r2SCAN+rVV10 run on monoclinic MgNiO3 (space group C2/m) finished: volume = 9.9 Å³/atom
DFT (PBEsol) run on tetragonal Rb4SrZr8W52Bi8 (space group P4/mmm) finished: volume = 22.2 Å³/atom
r2SCAN meta-GGA run on tetragonal BaLaPd4Si4 (space group P4/mmm) finished: volume = 19.7 Å³/atom
PBE0 run on monoclinic TlCa15YSi7O32 (space group Pm) finished: volume = 14.0 Å³/atom
r2SCAN meta-GGA run on tetragonal Ca4Sc3Ir2O4 (space group I4/mmm) finished: volume = 15.5 Å³/atom
r2SCAN meta-GGA run on tetragonal In2GaAs3 (space group I-4m2) finished: volume = 26.5 Å³/atom
optB88-vdW run on orthorhombic Sn2TeSe (space group Pmc2_1) finished: volume = 30.9 Å³/atom
r2SCAN+rVV10 run on cubic K3SbSe3 (space group P2_13) finished: volume = 32.7 Å³/atom; vs measured: volume 33.51 Å³/atom (diffraction)
r2SCAN+rVV10 run on hexagonal Ti9GeAs8 (space group P-6m2) finished: volume = 17.5 Å³/atom
r2SCAN meta-GGA run on rhombohedral Zr26Pd27Sn25 (space group R3) finished: volume = 21.4 Å³/atom
r2SCAN+rVV10 run on orthorhombic VTe3 (space group Cmcm) finished: volume = 25.2 Å³/atom
r2SCAN meta-GGA run on (NH4)3KSn4F12 (space group P1) finished: volume = 13.2 Å³/atom
r2SCAN+rVV10 run on tetragonal ZrInBi (space group P4/nmm) finished: volume = 24.8 Å³/atom
r2SCAN+rVV10 run on Bi15Te22 (space group Cm) finished: volume = 37.1 Å³/atom
r2SCAN meta-GGA run on CdAl2O4 (space group Pnma) finished: volume = 9.4 Å³/atom
r2SCAN meta-GGA run on trigonal Sc6Hf3C6Sb2 (space group P-31m) finished: volume = 16.7 Å³/atom
r2SCAN+U run on Ca2FeAlO5 (space group Ima2) finished: volume = 11.6 Å³/atom
r2SCAN+rVV10 run on hexagonal ZrNb2S6 (space group P6_3/mcm) finished: volume = 20.5 Å³/atom
r2SCAN+rVV10 run on NiAs-type MgTe (space group P6_3/mmc), spin-paired calculation finished: volume = 26.0 Å³/atom; vs measured: MgTe (P63mc): volume 32.42 Å³/atom (diffraction)
r2SCAN meta-GGA run on Ag7CrO12 (space group F-43m) finished: volume = 12.6 Å³/atom
r2SCAN meta-GGA run on orthorhombic Ba2Sb2O5 (space group Pnma) finished: volume = 20.9 Å³/atom
HSE06 hybrid DFT run on monoclinic CaYAlGeO6 (space group Pc) finished: volume = 10.2 Å³/atom
r2SCAN meta-GGA run on trigonal Na2SrO2 (space group P-3m1) finished: volume = 15.0 Å³/atom
r2SCAN meta-GGA run on rhombohedral Hf5Ta3N12 (space group R-3) finished: volume = 12.3 Å³/atom
r2SCAN meta-GGA run on rhombohedral Zr2BeAl3 (space group R-3m) finished: volume = 16.6 Å³/atom
r2SCAN meta-GGA run on MgHgSi2N4 (space group I-4) finished: volume = 11.4 Å³/atom
r2SCAN meta-GGA run on tetragonal BaRh4Si3 (space group P4/mmm) finished: volume = 18.1 Å³/atom
r2SCAN+rVV10 run on monoclinic Mg3As2 (space group C2/m) finished: volume = 21.6 Å³/atom; vs measured: Mg3As2 (Pn-3m): volume 22.70 Å³/atom (diffraction)
r2SCAN meta-GGA run on Ba2Au2Ge (space group Cmcm) finished: volume = 30.8 Å³/atom
r2SCAN meta-GGA run on β-V2N finished: volume = 10.3 Å³/atom
r2SCAN+rVV10 run on tetragonal NaGa5S8 (space group P-4) finished: volume = 21.6 Å³/atom
r2SCAN meta-GGA run on Pd8AuAl (space group P4/m) finished: volume = 15.0 Å³/atom